{"formula": "CuOsO3", "sg": "I4122", "xc": "r2SCAN+U, by a search for non-collinear orders", "total magnetization from a noncollinear calculation [μB per formula unit]": 0.00}
{"formula": "MnS2", "sg": "P42/nmc", "case": "double counting: fixed, bands: r2scan, kelvin: 300", "xc": "r2SCAN+DMFT at 300 K with a fixed double counting", "magnetic-ion character at the poorer band edge in DMFT, set to 0 if gapless or if a wide band determines the gap [%]": 0.00}
{"formula": "Hf2Fe3Co", "sg": "R-3m", "xc": "DFT (r2SCAN)", "G [GPa]": 88, "elastic modulus (E) [GPa]": 224}
{"formula": "HfOH2", "sg": "Pmmn", "xc": "DFT (r2SCAN)", "formation enthalpy [eV/atom]": -1.65}
{"formula": "Ba3WO6", "sg": "P21/c", "xc": "hybrid DFT (HSE06)", "calculated band gap [eV]": 4.27}
{"formula": "Sr3RuSb3", "sg": "P-6m2", "xc": "DFT (r2SCAN)", "total magnetic moment per atom [Bohr magnetons per atom]": 0.00}
{"formula": "Li3Mo4O5N3", "sg": "C2/m", "case": "gap: HSE06, wavelength: 589, thickness: 500", "xc": "an independent-particle absorption spectrum (r2SCAN, shifted to HSE06's gap)", "calculated energy of the absorption threshold above the fundamental gap [eV]": 0.80, "589 nm refractive index": 3.60, "birefringence value (Δn) at λ = 589 nm": 1.693}
{"formula": "BaTeO3", "sg": "P21/m", "measured": "volume 18.76 Å³/atom (diffraction)", "xc": "hybrid DFT (HSE06)", "V/N [Å³/atom]": 18.9}
{"formula": "Ti4Fe3RuRh3Sn4", "sg": "P-43m", "xc": "DFT (r2SCAN)", "density ρ [g/cm^3]": 8.66, "E_compound − E_competing phases [meV atom⁻¹]": 44, "energy of cohesion [eV/atom]": 5.05, "N(EF) [per eV per atom]": 0.55}
{"formula": "CdCoS2", "sg": "R3m", "xc": "hybrid DFT (HSE06)", "calculated min. direct gap [eV]": 2.78}
{"formula": "Zn4As2Se", "sg": "P2/m", "xc": "r2SCAN+rVV10", "calculated min. direct gap [eV]": 0.57}
{"formula": "SnO", "sg": "Pbca", "xc": "r2SCAN+rVV10", "G [GPa]": 17, "elastic modulus (E) [GPa]": 39}
{"formula": "MgZrTe3", "sg": "C2/m", "xc": "r2SCAN+rVV10", "V/N [Å³/atom]": 29.6}
{"formula": "Cr6Ga3CN2", "sg": "P63/mcm", "xc": "DFT (r2SCAN)", "total magnetic moment per atom [Bohr magnetons per atom]": 0.00}
{"formula": "NdTcAsO", "sg": "P4/nmm", "xc": "DFT (r2SCAN)", "V/N [Å³/atom]": 17.8}
{"formula": "NaScGaZr2N5", "sg": "P3m1", "xc": "r2SCANh", "formation enthalpy [eV/atom]": -1.50}
{"formula": "BaNiInO4", "sg": "P21/c", "xc": "r2SCAN+U", "remark": "the magnetic order is undecided", "total magnetic moment per atom [Bohr magnetons per atom]": 0.14}
{"formula": "YMo2N5", "sg": "Cmm2", "xc": "DFT (r2SCAN)", "formation enthalpy [eV/atom]": -0.68}
{"formula": "Ca2CrMn2P2O2", "sg": "I4/mmm", "xc": "hybrid DFT (HSE06)", "calculated band gap [eV]": 0.54}
{"formula": "ThVO3N", "sg": "C2/m", "xc": "hybrid DFT (HSE06)", "V/N [Å³/atom]": 14.5}
{"formula": "Ta3Pt4C", "sg": "P63/m", "xc": "DFT (r2SCAN)", "V/N [Å³/atom]": 15.0}
{"formula": "Co2B6O9ClF2(NO3)", "sg": "P3", "xc": "r2SCAN+U+rVV10", "incompressibility [GPa]": 68}
{"formula": "Sm16AsS15(100) surface", "sg": "P4/mmm", "xc": "DFT (r2SCAN)", "specific surface energy [J m-2]": 0.71}
{"formula": "BiPtO4", "sg": "Pna21", "xc": "r2SCAN+rVV10", "formation enthalpy [eV/atom]": -0.90}
{"formula": "InOsO4", "sg": "P21212", "xc": "DFT (r2SCAN)", "formation enthalpy [eV/atom]": -1.38}
{"formula": "Sr3BiN", "sg": "Pm-3m", "case": "temperature: 900, bands: hse06, doping: 20", "xc": "r2SCAN's bands fitted to HSE06's (with spin-orbit coupling)", "bandgap of the input band structure (HSE06 with spin-orbit coupling, negative if the bands overlap) [eV]": 0.60}
{"formula": "Mn2Fe2Co", "sg": "I4/mmm", "xc": "DFT (r2SCAN)", "total magnetic moment per atom [Bohr magnetons per atom]": 0.00}
{"formula": "MnPt2B", "sg": "Cmcm", "xc": "DFT (r2SCAN)", "total magnetic moment per atom [Bohr magnetons per atom]": 0.00}
{"formula": "NbF3", "sg": "Ibam", "xc": "DFT (r2SCAN)", "total magnetic moment per atom [Bohr magnetons per atom]": 0.00}
{"formula": "Ti2WO6", "sg": "Cmmm", "xc": "r2SCAN+U", "maximum local moment m_max [Bohr magnetons]": 0.86, "μ_0M_s [T]": 0.00, "energetic preference for ferromagnetism over the lowest-lying alternative ordering [meV per magnetic atom]": -127}
{"formula": "baddeleyite TiO2", "measured": "density 4.72 g/cm³ (akaogiite); TiO2 (phase not stated): cohesive energy 6.45 eV per atom (heats of formation)", "xc": "DFT (r2SCAN)", "density ρ [g/cm^3]": 4.57, "E_compound − E_competing phases [meV atom⁻¹]": 41, "energy of cohesion [eV/atom]": 6.74}
{"formula": "Mg2HgCdTe4", "sg": "Pmn21", "xc": "r2SCAN+rVV10", "total magnetic moment per atom [Bohr magnetons per atom]": 0.00}